First-principles data

Crystal, Space group, System, Functional, Remark, Result, expt.
ScAgGa, "P-6m2, no. 187", "neutral Sc vacancy (V_Sc), 36-atom cell", r2SCAN meta-GGA, -, "near-Fermi-level density of states (DOS, window half-width ≈ 0.4 eV) 0.528 states/eV per atom", -
(001) Mn3P surface, "Cmcm, no. 63", 8.6 Å film, PBEsol+DMFT, not the ground state, calculated band-gap energy 0.00 eV, "bulk Mn3P (I-4): band gap 0 eV (a metal, no gap)"
WRh3, P63/mmc, "Ga substituting for W, 8.33% Ga", r2SCAN meta-GGA, -, a-axis length 5.457 Å; lattice constant c 4.348 Å; avg. dopant–NN distance (12 neighbors) 2.730 Å; volume change per atom -0.135 %, -
Pd2Al, I4/mmm, "(101) surface, 14.1 Å film", HSE06 hybrid DFT, -, WF 4.30 eV, -
MgZn2SeTe2, P3m1, "As substituting for Te (next to 3 Mg and 1 Zn), 1 in 18", r2SCAN meta-GGA, -, a-axis length 4.265 Å; lattice constant c 10.59 Å; avg. dopant–NN distance (4 neighbors) 2.492 Å; volume change per atom -1.037 %, -
HfIrCu4, "F-43m, no. 216", "Pd replacing Ir (Pd_Ir), 1 in 4", r2SCAN meta-GGA, -, a-axis length 6.803 Å; avg. dopant–NN distance (16 neighbors) 2.862 Å; volume change per atom 0.494 %, -
(100) WCo3 surface, "Pmmn, no. 59", 4.0 Å film, r2SCAN meta-GGA, -, net magnetic moment μ 0.76 Bohr magnetons per atom, -
SnPbTi2O6, "I4mm, no. 107", -, HSE06 hybrid DFT, -, mixing energy relative to PbTiO3 and SnTiO3 in the P4mm structure -3.832 meV per atom, -
PNO, "Cc, no. 9", -, HSEsol, -, calculated widest DOS gap near the Fermi level EF 6.586 eV; calculated gap between the highest occupied and lowest unoccupied levels 6.586 eV, -
Sc2TiVO6, R3, "Hf substituting for Sc (site 2 of 2), 25% Hf", HSE06 hybrid DFT, not the ground state; doubtful, calculated widest DOS gap near the Fermi level EF 3.117 eV; calculated gap between the highest occupied and lowest unoccupied levels 1.448 eV; total magnetization of the cell 5 μ_B; max. atomic spin moment ms 2.524 μ_B, -
(100) Sc2Cr2CSi2 surface, "C2/m, no. 12", 4.2 Å film, r2SCAN meta-GGA, doubtful: the cell isn't fully relaxed, surface energy per unit area 2.26 J/m2, -
Al6C3N2, "R-3m, no. 166", "Re replacing Al (Re_Al) (next to 1 N), 1 in 24", DFT (PBEsol), "doubtful: the moment doesn't fit the electron count, so bands are partly filled on this k-mesh", total magnetization of the cell 0.621 μ_B; max. atomic spin moment ms 0.073 μ_B, -
Rh2NiZn4, "I4/mmm, no. 139", "Al replacing Zn (Al_Zn), 1 in 16", HSE06 hybrid DFT, -, "near-Fermi-level density of states (DOS, window half-width ≈ 0.4 eV) 0.151 states/eV per atom", -
Ba3Pd2PtMn3Ga3, Cm, -, SevenNet-l3i5 (machine-learned potential), -, highest Γ-point phonon frequency of the simulation cell 236.2 cm-1; mixing energy relative to BaPdMnGa and BaPtMnGa in the R3m structure -2.536 meV per atom, -
Ba2IrPtGe, "P4/nmm, no. 129", "neutral Ir vacancy (V_Ir), 30-atom cell, from the pure elements", TM, doubtful: it includes the strain energy of another functional's geometry, E_form 1.40 eV, -
HfSiO4, I41/amd, "neutral Hf vacancy, 36-atom cell", r2SCAN meta-GGA, -, average outward displacement of the defect's nearest neighbors 0.135 Å; maximum host-atom displacement 0.169 Å, -
(010) BaAgF5 surface, "P-1, no. 2", 13.5 Å film, HISS, -, calculated band-gap energy 3.98 eV, -
Pt2S3 (platinum sesquisulfide), "C2/m, no. 12", "Se replacing S (Se_S) (site 3 of 3), 1 in 18", GAM, doubtful: it includes the strain energy of another functional's geometry, energy of substitution 0.02 eV, -
Si5C, "P2/m, no. 10", "neutral Si vacancy (V_Si) (site 5 of 5), 48-atom cell, Si-rich", r2SCAN meta-GGA, -, E_form 1.51 eV, -
Cd2Zn2SeTe3, "Pm, no. 6", "neutral Cd-on-Zn antisite defect (Cd_Zn) (next to 1 Se and 3 Te), 32-atom cell", r2SCAN meta-GGA, -, average outward displacement of the defect's nearest neighbors 0.150 Å; maximum host-atom displacement 0.158 Å, -
Sr2TaNbO6, "P4/mmm, no. 123", -, PBEsol+DMFT, -, max. long-lived d moment (PM state) 0.277 μ_B; largest equal-time local magnetic moment of any d shell 1.547 μ_B, -
LaOH, R-3m, "(11-20) surface, 10.0 Å film", HISS, -, CBM depth below vacuum 0.96 eV, -
β-plutonium sesquioxide, -, "neutral interstitial H atom (H_i), 30-atom cell, O-rich", SevenNet-l3i5 (machine-learned potential), -, E_form 0.78 eV, -
TiPd4Al3, "R-3m, no. 166", "neutral Al vacancy (V_Al) (site 2 of 2), 32-atom cell", DFT (PBEsol), -, "near-Fermi-level density of states (DOS, window half-width ≈ 0.4 eV) 0.564 states/eV per atom", -
Ba2UMnS2O4, "I4/mmm, no. 139", -, HSE06 hybrid DFT, -, calculated band-gap energy 2.52 eV, -
Ag7In2Ga2Sn, "Cmmm, no. 65", "Pt replacing Ag (Pt_Ag) (next to 8 Ag and 4 Sn), 1 in 14", DFT-LDA, doubtful: it includes the strain energy of another functional's geometry, energy of substitution -0.38 eV, -
Ti2PdNi2, "P4/mbm, no. 127", -, MACE-MPA-0 (machine-learned potential), -, elastic stiffness constant C44 51.03 GPa; ν_VRH 0.348; polycrystalline longitudinal sound velocity 5.236 km/s; transverse sound velocity vt of the polycrystalline aggregate 2.526 km/s; Debye temperature from elastic constants 352.3 K, -
Ta5Te2, -, sheet, DFT (PBEsol), -, "near-Fermi-level density of states (DOS, window half-width ≈ 0.4 eV) 0.711 states/eV per atom", -
SnGe4SiN8, I-4, "neutral N vacancy (next to 2 Ge and 1 Si), 28-atom cell", r2SCAN+D3(BJ)-ATM, -, calculated widest DOS gap near the Fermi level EF 0.893 eV; calculated gap between the highest occupied and lowest unoccupied levels 0.296 eV, -
TiV5Pd2, "P-4m2, no. 115", -, r2SCAN meta-GGA, -, "near-Fermi-level density of states (DOS, window half-width ≈ 0.4 eV) 1.129 states/eV per atom", -
(110) ZrTi3Nb3 surface, "P21/m, no. 11", 7.7 Å film, DFT (PBEsol), -, WF 3.74 eV, -
MnB4, -, "(010) film, about 11 Å thick, with C for the outermost B", PBEsol+DMFT, -, max. long-lived d moment (PM state) 0.657 μ_B; largest equal-time local magnetic moment of any d shell 1.999 μ_B; mass enhancement m*/m 1.676, -